compound; symmetry; case; functional; remark; result; lab value
In2GaAlP4; P3m1; -; PET-OMAD-S (machine-learned potential); -; "elastic modulus C44 29.29 GPa; Poisson's ratio (Hill) 0.292; hardness (Vickers, empirical estimate) 5.227 GPa; polycrystalline longitudinal elastic wave velocity vl 5.361 km s⁻¹; polycrystalline transverse sound velocity 2.906 km s⁻¹; ΘD (elastic) 340.5 K"; -
TiMoS2Te2; P-6m2; +2.25% biaxial strain in the (0001) plane, other dimensions held; r2SCAN+rVV10; -; net magnetization 0.03 μB per atom; -
C₁₂H₄I₄Se₂S₄; No. 2; -; vdW-DF2; -; formation enthalpy 0.13 eV/atom; -
RhCo₆Pd; No. 187; -; r2SCAN; -; net magnetization 1.54 μB per atom; -
CsVAs2O7; C2; +3% biaxial strain in the (010) plane; PET-OMat-S (machine-learned potential); -; mean atomic volume 20.7 A^3/atom; -
CdMn₂GeO₆; No. 146; -; r2SCAN; doubtful; electron band mass 1.32 mₑ; -
Zr₃Co₂Cu; No. 123; -; PBEsol; -; electronic density of states near the Fermi level (within about 0.2 eV) 0.955 states/eV per atom; -
In2Au4SbBi; Cccm; -; rMS-RPBEl; doubtful: it includes the strain energy of another functional's geometry; total energy with respect to the Fmmm-ordered phase 10.62 meV atom⁻¹; -
Cu2GeSn3O6; Cm; -; MACE-MPA-0 (machine-learned potential); without LO-TO splitting; top zone-centre optical mode 560 cm⁻¹; -
Ti₂MoS₂Se₄; No. 156; -; HSE06; -; calculated E_gap 0.45 eV; -
PtZn7; Fm-3m; -; vdW-DF3-opt2; -; mean atomic volume 14.0 A^3/atom; -
SbAl₄PAs₄; No. 160; -; vdW-DF3-opt2; -; electronic density of states near the Fermi level (within about 0.2 eV) 0.344 states/eV per atom; -
CsLiTeBr₄Cl₂; No. 5; pressure: 2 GPa; PET-OMAD-S (machine-learned potential); -; mean atomic volume 31.4 A^3/atom; -
Zr₂PtIr₃Si₄; No. 115; -; HSE06; without LO-TO splitting; top zone-centre optical mode 523 cm⁻¹; -
Ta2Mo3; I4/mmm; -; PBEsol; without LO-TO splitting; top zone-centre optical mode 265 cm⁻¹; -
HfRuNi₄; No. 216; -; PET-OMat-S (machine-learned potential); without LO-TO splitting; top zone-centre optical mode 389 cm⁻¹; -
HfMn₃Ga₈; No. 156; -; r2SCAN; -; "electronic density of states near the Fermi level (within about 0.4 eV) 0.393 states/eV per atom; spin polarization ratio near the Fermi energy -9.90 %; largest on-site spin moment 3.969 μB"; -
sphalerite-type CdSe; -; (110)-plane biaxial strain: +0.8%; GW (G₀W₀@HSE06); -; calculated E_gap 1.77 eV; unstrained CdSe (zincblende, F-43m): band gap = 1.67 eV
Al₂SSe₂; No. 109; ε = -3.6% along [110], all other strain components zero; HSE06; -; "calculated direct gap Eg,dir 3.447 eV; direction-averaged hole mass mh (harmonic mean) 0.596 mₑ; strain energy 5.501 meV atom⁻¹; longitudinal stress in uniaxial tension (+) or compression (−) -1.696 GPa"; -
In₃Ga₃Sb₅As; No. 6; -; HSE06; -; "calculated direct gap Eg,dir 0.392 eV; direction-averaged hole mass mh (harmonic mean) 0.076 mₑ"; -
thortveitite-type In₂Si₂O₇; -; ε = +1.6% along [001], all other strain components zero; HSE06+BSE; -; BSE refractive index at 589 nm 1.898; -
Sc₂S₃; No. 70; ε = +1.6% along [001], all other strain components zero; HSE06; -; calculated E_gap 2.01 eV; Sc2S3 (Fddd): optical gap = 2.53 eV (at an unstated temperature, by diffuse reflectance, on a powder)
BaIn₆Al₂; No. 123; -; LDA; doubtful; electronic density of states near the Fermi level (within about 0.2 eV) 0.556 states/eV per atom; -
HfScCu₂Si₂; No. 11; -; PBEsol; -; electronic density of states near the Fermi level (within about 0.4 eV) 0.449 states/eV per atom; -